Simulation summary

* Bi4GeTe7 (No. 164): r²SCAN+rVV10, corrected for spin-orbit coupling formation energy -0.16 eV per atom; vs expt.: formation enthalpy = -191 kJ/mol, or -0.165 eV/atom (quantitative DTA)
* tetragonal BiOI (No. 129): r2SCAN (remark: without LO-TO splitting) highest zone-center phonon 450 cm⁻¹
* siderite (FeCO3): vdW-DF2 volume 10.4 Å³ per atom; vs expt.: volume = 9.75 Å³/atom (diffraction)
* WCaO4 (No. 88): PBEsol elastic constant C33 129 GPa, elastic constant C44 29.2 GPa, elastic constant C66 34.5 GPa; vs expt.: C33 = 132.4 GPa (1.5 K, ultrasound velocities), C44 = 33.5 GPa (tetragonal, single crystal, 298 K), C66 = 44.9 GPa (single crystal, 293 K)
* Pb5Ge3O11 (No. 143): optB88-vdW isotropic shear modulus 22.6 GPa, isotropic Young's modulus 57.0 GPa, isotropic Poisson's ratio 0.260, elastic constant C11 68.5 GPa, elastic constant C12 26.0 GPa, elastic constant C13 19.3 GPa; vs expt.: shear modulus = 23.91 GPa (trigonal, single crystal, 298 K, Hill average of single-crystal constants, adiabatic, resonance), Poisson's ratio = 0.248 (trigonal, single crystal, 298 K, Hill average of single-crystal constants, adiabatic, resonance), C11 = 67.8 GPa (298 K, ultrasonic pulse superposition), C12 = 25.7 GPa (298 K, ultrasonic), C13 = 17.9 GPa (298 K, ultrasonic pulse superposition)
* Eu2O6S (No. 15): r2SCAN cohesive energy 5.27 eV per atom
* MgO (Fm-3m): rev-vdW-DF2 volume 9.5 Å³ per atom; vs expt.: volume = 9.34 Å³/atom (296 K, diffraction)
* aragonite-type PbCO3, r2SCAN-optimized structure: diffusion Monte Carlo cohesive energy 5.27 eV per atom; vs expt.: cohesive energy = 2358.3 kJ/mol (298 K)
* PtGd (No. 62): vdW-DF-cx spin moment of Gd 6.96 μB
* fluorite-type SrCl2: optB88-vdW lattice constant a 6.969 Å; vs expt.: a = 6.98 Å (C1 (fluorite or antifluorite type))
* Au2Y (No. 139): r²SCAN+D4 lattice constant a 3.711 Å, lattice constant c 8.993 Å; vs expt.: a = 3.691, c = 8.959 Å (MoSi2 type)
* LBO (LiB3O5): PBE0 formation energy -2.52 eV per atom; vs expt.: formation enthalpy = -1113.7 kcal/mol for Li2B6O10 (polycrystal, 298 K, solution calorimetry)